First-principles data

compound, space group, case, functional, remark, volume [Å³ per atom], experimental value
face-centered cubic metallic rhodium, -, -, AM05, -, 13, volume = 13.75 Å³/atom (diffraction)
monoclinic IrPt5, C2/m, 4 GPa, DFT (PBEsol), -, 15, -
RbKHgSb, P-3m1, -, DFT (PBEsol), -, 37, -
CrOs3Al2, Cmmm, -, DFT (LDA), doubtful, 13, -
cubic Ti2Ir, Fd-3m, -1.2% biaxial strain parallel to (111), DFT (PBEsol), -, 16, -
hexagonal LaFe2Sn, P63/mmc, -, DFT (PBEsol), -, 21, -
rhombohedral Pb2Mg5S4Se3, R3m, -, PET-MAD-S 1.6+D3(BJ) (machine-learned potential), -, 27, -
monoclinic NiAl2, C2/m, -, DFT (PBEsol), -, 13, -
MgNi5Sn, P4/mmm, -, hybrid DFT (HSE06), -, 13, -
rhombohedral Ba2TlNbO6, R-3, uniaxial strain ∥ [0001]: -0.8%, MACE-MPA-0 (machine-learned potential), -, 16, -
trigonal CuGaOSe, P3m1, -, MACE-MPA-0 (machine-learned potential), -, 17, -
trigonal RuAl4Ni5, P3m1, -, DFT (PBEsol), -, 13, -